r²SCAN gives lanthanum lutetium oxide (No. 187) (remark: without LO-TO splitting) a top optical phonon of 633 cm-1.

HSE06 predicts that Fe2CoGe (No. 123) (on the lattice of Fe2SiGe) has a density of states within about 0.2 eV of the Fermi level of 0.270 states/eV per atom, a spin polarisation near the Fermi level of -34.21 % and a largest spin moment on one atom of 2.812 μB.

rVV10 gives Ni2AgGe (No. 123) an energy of formation of 0.06 eV/atom.

CHGNet 0.3.0 (machine-learned potential) predicts that manganese(II) orthovanadate (No. 2) has a bulk modulus of 31 GPa. When Mn3V2O8 (Cmce) is measured, the bulk modulus is 116 GPa (high-pressure XRD to 12 GPa).

r2SCAN+SOC predicts that InCdBiBr6 (No. 149) has a mean electron mass of 1.01 m_e.

AM05 predicts that Ti2PdCu (No. 123) has a volume of 14.6 Å³/atom.

DD-RSH-CAM predicts that Y2O2Se (P-3m1) (+3.6% biaxial strain in the (0001) plane) has a theoretical band gap of 3.98 eV.

PBEsol predicts that AgAuGa2Se4 (P2/m) has a hole mass (harmonic mean over directions) of 0.603 m_e, a shear modulus (Hill average) of 4.58 GPa, a Young's modulus (Hill average) of 11.70 GPa, a highest zone-centre vibration of the computed cell of 280.0 cm⁻¹, an energy of mixing from AuGaSe2 and AgGaSe2 in the P42/m structure of 0.967 meV/atom and a Poisson's ratio (Hill average) of 0.276.

r²SCAN predicts that ordered ZnS0.4Se0.6 (No. 44) (+2.4% uniaxial strain along [010]) has a lowest optical phonon at the zone centre (negative if imaginary) of 58.67 cm⁻¹, a mean electronic relative permittivity of 6.027 and a long-wavelength refractive index (mean over directions) of 2.455.

MVS gives La3YSc4Sb4 (No. 107) (+1.8% shear strain between [001] and [100]) a density of states within about 0.4 eV of the Fermi level of 0.878 states/eV per atom.

LDA gives LaBr2I (Cmcm) (remark: doubtful: it relaxed to a cell whose proportions differ from the given one's by over 8%) a hole mass (harmonic mean over directions) of 0.681 m_e.

PET-OMat-S (machine-learned potential) gives ordered HgSe0.2Te0.8 (No. 119) an energy of formation of -0.16 eV/atom.

PBEsol predicts that AuAlSe2 (No. 166) has a static permittivity of 11.6.

HSE06 predicts that ZnAlBO4 (No. 82) has a theoretical band gap of 5.97 eV.

OFR2 predicts that WV3N4 (No. 35) has a density of states within about 0.2 eV of the Fermi level of 0.336 states/eV per atom.

PET-OMat-S+D3(BJ) (machine-learned potential) gives Ga2Al2BAs5 (No. 160) a lowest optical phonon at the zone centre (negative if imaginary) of 42.72 cm⁻¹.

SevenNet-l3i5 (machine-learned potential) gives Sn5S3Te2 (C2/m) a lowest optical phonon at the zone centre (negative if imaginary) of -61.88 cm⁻¹.

r²SCAN predicts that ordered Mg0.6Zn0.4S0.6Se0.4 (No. 160) (-2.25% uniaxial strain along [1-100], other dimensions held) has an energy relative to the unstrained cell of 3.727 meV/atom and a uniaxial stress, positive in tension of -2.354 GPa.

WC predicts that Be3ZnS2Se2 (No. 160) has a hole mass (harmonic mean over directions) of 0.423 m_e.

HISS+SOC predicts that zinc-blende indium(III) antimonide (+2.4% uniaxial strain along [110]) has a theoretical band gap of 0.34 eV. Measurements on unstrained InSb (zincblende, F-43m) find a band gap of 0.18 eV (298 K).

HSE06 predicts that NbTaV (No. 74) (+3% shear strain between [100] and [001]) has a lowest optical phonon at the zone centre (negative if imaginary) of 101.2 cm⁻¹.

PBEsol predicts that V4WRu (No. 65) (-3% biaxial strain in the (001) plane) has a lowest optical phonon at the zone centre (negative if imaginary) of 180.6 cm⁻¹.

PET-MAD-S 1.6 (machine-learned potential) gives ordered Hg0.75Cd0.25Se0.5Te0.5 (No. 160) a bulk modulus of 42 GPa.

r2SCAN+rVV10 gives germanium monotelluride (No. 63) a theoretical band gap of 0.00 eV. Experimentally, GeTe (amorphous) has an optical gap of 0.5 eV (300 K, photon energy where absorption coefficient is 100 cm-1, optical absorption).